Calculated properties

TlBa2IO6 in R-3 by r2SCAN+D3(BJ) → static dielectric constant 17.8
ScGa2AlN4 in P-4m2, -1% biaxial strain in the (110) plane by PBEsol → average volume per atom 11.7 Å³ per atom
Ti3N2O3 in Cmcm by HSE06 → calculated band gap 2.73 eV
YLaLiC3O9F in P3m1 by LDA (remark: doubtful) → direction-averaged hole mass mh (harmonic mean) 1.719 mₑ
Ga2SiTe in I-42d by PBEsol → calculated band gap 0.75 eV
Al2BP3 in P3m1 by PBEsol → average volume per atom 17.5 Å³ per atom
BiScBa2O6 in R-3, (0001) biaxial strain, ε = +1% by HSE06 → average volume per atom 14.8 Å³ per atom
CePdP in P63/mmc by PBEsol+SOC → net spin moment 0.29 μ_B/atom
Zr2STe3 in Cm by HSE06+D3(BJ) → N(E) within ~0.4 eV of EF 0.122 states/eV per atom
AlB2-type MgB2 by r2SCAN → average volume per atom 9.5 Å³ per atom; vs measured: volume = 9.68 Å³/atom (diffraction)
MgS in R3m by PBEsol → mean clamped-ion dielectric constant 4.141, directionally averaged long-wavelength refractive index 2.035, birefringence n∥ − n⊥ relative to the optic axis 0.018; vs measured: MgS (halite structure, Fm-3m): refractive index = 2.27 (at 589 nm); MgS (rock salt, Fm-3m): electronic permittivity = 5.1
Ga3BN2P2 in P3m1 by MACE-MPA-0 (machine-learned potential) → Hill shear modulus 39.41 GPa, polycrystalline Young's modulus (Hill) 101.5 GPa, C11 125.7 GPa, C12 45.57 GPa, C13 53.63 GPa, C33 170.4 GPa
Zn3S2Se in Imm2 by SCAN → calculated band gap 2.25 eV
Ga2Al2As2PSb in P2 by LDA (remark: doubtful: it includes the strain energy of another functional's geometry) → enthalpy of formation -0.31 eV per atom
BeNaAs in P-6m2 by PBEsol → enthalpy of formation -0.36 eV per atom
ZnPb4S3Se2 in R3m, fixed Pb4CdS3Se2 cell by HSE06 → average nearest-neighbor distance 2.828 angstrom, Zn-site bond length averaged over the 6 nearest neighbours 2.793 angstrom
Al2MgSe4 in R-3m by r2SCAN+D3(BJ) → energy difference ΔE with respect to the P-42m phase 4.59 meV/atom
In2Al3P5 in I-4m2, at 3 GPa by PBEsol → a-axis lattice constant 3.935 angstrom, c 27.81 angstrom, density 3.590 g/cm³, average nearest-neighbor distance 2.394 angstrom
BaLaNi2Bi2 in P-3m1 by SevenNet-l3i5 (machine-learned potential) (remark: without LO-TO splitting) → highest optical phonon frequency at Γ 148 cm^-1
TiV2MoO6 in R3 by PET-OMat-S (machine-learned potential) → C44 78.53 GPa, polycrystalline Poisson's ratio ν (Hill average) 0.327, polycrystalline longitudinal sound velocity 7.274 km/s, polycrystalline transverse sound velocity 3.687 km/s, Debye characteristic temperature from elastic data 548.2 K
NbW5V2 in I4/mmm by r2SCAN → calculated band gap 0.00 eV
SnHf2N MAX phase in P6_3/mmc by MACE-MPA-0 (machine-learned potential) → enthalpy of formation -1.05 eV per atom
Mo3TiSe2Te6 in P3m1 by mBEEF → N(E) within ~0.4 eV of EF 0.241 states/eV per atom
Mg3BiI3 in Pm by HSE06 → enthalpy of formation -0.87 eV per atom